First-principles data

ordered Hf0.375Ti0.625N in P2/m
functional: PW91
density of states within about 0.4 eV of the Fermi level: 0.402 states/eV per atom

Ge3 Si7 Sn4 in R3m, (10-10) in-plane biaxial strain of +3%, no out-of-plane cell relaxation
functional: r2SCAN meta-GGA
density of states within about 0.4 eV of the Fermi level: 0.111 states/eV per atom

Ag1 Li3 Se2 in R-3m
functional: DFT (PBE)
formation energy: -0.7 eV per atom

Ge1 Si1 Ti1 Zr1 in Pmmm, +1% uniaxial strain parallel to [001]
functional: DFT (PBEsol)
density of states within about 0.2 eV of the Fermi level: 0.533 states/eV per atom
mean Fermi velocity: 3.787 10⁵ m/s
energy relative to the unstrained cell: 0.255 meV/atom
uniaxial stress, positive in tension: 0.779 GPa

CdI2-type platinum diselenide, (0001)-plane biaxial strain: -1.2%
functional: PBE+D3(BJ)
lowest optical phonon at the zone centre (negative if imaginary): 162.0 cm⁻¹

Ge2 Li2 Mn2 O7 in Ama2
functional: r2SCAN meta-GGA
net magnetic moment: 0.0 μB per atom

Pt1 S4 Zr1 in P2/m, -3% uniaxial strain parallel to [010]
functional: PET-OMat-S+D3(BJ) (machine-learned potential)
volume: 20 Å³ per atom

Fe1 O8 Rb3 V2 in P-3m1
functional: PBE+U
lattice constant a: 5.824 Å
lattice constant c: 7.939 Å

β-germanium(IV) nitride, (0001)-plane biaxial strain: +2.4%
functional: HSE06 hybrid DFT
theoretical smallest direct gap: 2.900 eV

In3GaSe4 in P3m1, +1% uniaxial strain along [11-20]
functional: PBE+D3(BJ)
hole mass (harmonic mean over directions): 0.112 m_e
energy relative to the unstrained cell: 0.423 meV/atom
uniaxial stress, positive in tension: 0.587 GPa

4H-zinc(II) sulfide, (0001)-plane biaxial strain: -4.5%
functional: revPBE+D3(BJ)
volume: 18 Å³ per atom
lab value: unstrained ZnS (4-layer polytype, P63mc): volume 19.81 Å³/atom (diffraction)

Bi1 Sb1 Te3, atomically thin sheet, biaxial strain ε∥ = +0.75%
functional: DFT (PBEsol)
hole mass (harmonic mean over directions): 0.539 m_e

InGaNAs in Pmm2
functional: PET-OMat-S (machine-learned potential)
shear modulus (Hill average): 27.70 GPa
Young's modulus (Hill average): 74.44 GPa
Poisson's ratio (Hill average): 0.344
Vickers hardness (empirical estimate): 4.182 GPa
longitudinal speed of sound in a polycrystal: 4.466 km/s
transverse speed of sound in a polycrystal: 2.179 km/s

ordered Sn0.25Si0.75 in Fmm2, +2% uniaxial strain parallel to [001]
functional: GFN1-xTB (tight binding)
lowest optical phonon at the zone centre (negative if imaginary): 77.59 cm⁻¹

C1 Ge2 Pb5 in Pm
functional: DFT (PBE)
volume: 29 Å³ per atom

S1 Se1 Ti1, atomically thin sheet, biaxial strain ε∥ = -1.2%
functional: DFT (PBEsol)
theoretical band gap: 0.0 eV

C1 Ge1 Si4 in P3m1
functional: GFN1-xTB (tight binding)
bulk modulus: 92 GPa

carbon, atomically thin sheet, uniaxially strained in-plane by +1%, normal to a shortest lattice vector
functional: HSE03
remark: doubtful
work function: 4.3 eV

La3FeAl2O9 in Cmmm, +3% biaxial strain in the (001) plane
functional: MACE-MPA-0 (machine-learned potential)
energy relative to the unstrained cell: 19.57 meV/atom
mean in-plane stress, positive in tension: 8.683 GPa

C1 Ge4 Sn3 in P3m1, (10-10)-plane biaxial strain: -2.25%
functional: DFT-LDA
density of states within about 0.2 eV of the Fermi level: 0.097 states/eV per atom
energy relative to the unstrained cell: 11.82 meV/atom
mean in-plane stress, positive in tension: -3.732 GPa

PbSn in Pm-3m
functional: DFT (PBEsol)
density: 9.586 g/cm³
mean distance to the nearest neighbour: 3.322 Å
lattice constant a: 3.836 Å
shortest distance from Pb to another atom: 3.322 Å

hafnium nitride iodide, atomically thin sheet
functional: HSEsol
ionization potential: 5.6 eV

Au1 Cl4 Na3 in I4/mmm
functional: DFT (PBE)
volume: 23 Å³ per atom

C2 Ga1 V1 in Cm, (001)-plane biaxial strain: +4.5%
functional: DFT (PBEsol)
remark: doubtful: the gap is so narrow that the bands may be inverted
hole mass (harmonic mean over directions): 1.386 m_e